Calculated properties

Measurements on NbS2 (P63/mmc) find a band gap of 0 eV (2H, a metal, no gap). Calculations on 2H-NbS2 with r2SCAN+D3(BJ) yield a computed E_g of 0.00 eV.
When bulk ZrTiO4 (alloy, Pbcn) is measured, the band gap is 3.65 eV (diffuse reflectance at room temperature). With DFT (PBEsol), we obtain for the (100) surface of ZrTiO4 in I-4m2 (5.8 Å film) a computed E_g of 2.57 eV.
Calculations on a (100)-oriented surface of RhRu5 in C2/m, No. 12 (film thickness 19.6 Å) with DFT (r2SCAN) yield a computed E_g of 0.00 eV.
With HSE06@PBE, we obtain for BaCaRe2H18 in P-3m1 a computed E_g of 4.72 eV.
Calculations on a (11-20)-oriented surface of SrBaNF in R3m, No. 160 (film thickness 7.7 Å) with DFT (PBE) yield a computed E_g of 0.65 eV.
With HSE03, we obtain for ZnCdMg2Te2O2 in Pm, No. 6 a computed E_g of 0.28 eV.
Calculations on a (010)-oriented surface of Cu2NiPt in Cm, No. 8 (film thickness 7.9 Å) with DFT (PBEsol) yield a computed E_g of 0.00 eV.
As measured, ZrBaO3 (Pm-3m) has a band gap of 5.33 eV (cubic perovskite). Calculations on cubic ZrBaO3 in Pm-3m, No. 221 with optB88-vdW yield a computed E_g of 3.19 eV.